DFT results

tetragonal BSnN2Cl (I-4m2) was studied in PET-MAD-S 1.6 (machine-learned potential), where its average volume per atom equals 13.4 A^3/atom.
trigonal GeBi3SbTe7 (P3m1) was studied in PBE0@PBE, where its computed minimum direct band gap equals 1.066 eV.
rhombohedral PbAl2HfO6 (R32) was studied in DFT (r2SCAN), where its average volume per atom equals 10.4 A^3/atom.
Within AM05, cubic NbN (Fm-3m) is found to have a polycrystalline Poisson's ratio ν (Hill average) of 0.333, a longitudinal wave speed c_L in a polycrystal of 7.779 km s⁻¹, an aggregate shear-wave velocity V_S of 3.896 km s⁻¹ and a Debye temperature (elastic) of 590.7 K. Experiment gives it a Poisson's ratio of 0.26 (sound velocity) and a Debye temperature of 363 K (calorimetric, heat capacity). Experiment gives NbN (hexagonal epsilon-NbN, P63/mmc) a longitudinal speed of sound of 8.77 km/s (ceramic, 300 K, ultrasonic interferometry) and a transverse speed of sound of 4.91 km/s (ceramic, 300 K, ultrasonic interferometry).
Within DFT (PBE), rhombohedral GeSi13 (R3m) (under biaxial strain of +2% in the (0001) plane) is found to have a CBM effective mass of 0.29 m0.
MgPb2S2Se (Imm2) was studied in DFT (PBE), where its average volume per atom equals 25.2 A^3/atom.
Within DFT-LDA, tetragonal LiZnPS4 (I-4) is found to have an average volume per atom of 19.8 A^3/atom. In experiments on it, the volume is 20.96 Å³/atom (diffraction).
Ba3CdF8 (Pm) (+2.4% uniaxial strain along [100], other dimensions held) was studied in SevenNet-l3i5 (machine-learned potential), where its strain-induced change in total energy equals 2.275 meV atom⁻¹ and its σ_uniaxial (tensile > 0) equals 1.620 GPa.